PtSbTe (P213): theory against experiment

Lattice constant a
- calculated, r2SCAN: 6.604 Å
- experiment: 6.48 Å